First-principles data

[DFT-r2SCAN] L10 FePd in P4/mmm: bulk modulus = 179 GPa
[r²SCAN+rVV10] Ga2TeSe2 in Imm2, (112) surface: surface energy = 0.44 J/m2
[DFT-HSE06] calcium acetylide in #139: highest vibration at Γ, without the longitudinal shift, in HSE06 = 1945 cm⁻¹, strength of the strongest infrared line in HSE06 = 691 km/mol per formula unit, strength per volume of all the infrared lines in HSE06 = 20.00 km/mol per Å³, share of the strongest infrared line in the strength of all, in HSE06 = 72 %, frequency of the strongest infrared line in HSE06 = 225 cm⁻¹ [experimental value: highest zone-centre phonon = 1858 cm⁻¹ (Raman)]
[DFT-r2SCAN] CaFeN in #123: largest atomic moment = 2.28 μB, magnetisation = 0.00 T, size of the spin polarisation at Fermi level = 0.00 %, lead of parallel spins over the best other order = -394 meV per magnetic atom
[DFT-r2SCAN] TlBiZr2Se6 in R-3: volume = 33.5 Å³/atom
[r²SCANh] lithium tungsten oxide in #5: electronic permittivity = 3.62, lowest optical vibration at Γ = 57 cm⁻¹, highest vibration at Γ, with the longitudinal shift = 949 cm⁻¹
[r²SCAN+rVV10] SSeSi in #59: magnetic moment = 0.00 μB/atom
[DFT-HSE06] Br2F3LiMoO in #2: theoretical band gap = 2.15 eV
[DFT-r2SCAN] Au2MgO4 in #88: theoretical least direct gap = 1.86 eV
[r²SCAN+rVV10] K6ScHf2Te6Cl3 in P-31m: volume = 30.6 Å³/atom
[r²SCAN+U with the gap of HSE06, with independent particles] NiPtO2 in Pmna: film's extinction coefficient k at 365 nm = 0.90, film's refractive index n at 365 nm = 3.10
[DFT-r2SCAN] Al4O12Si3 in #12: formation energy = -3.06 eV/atom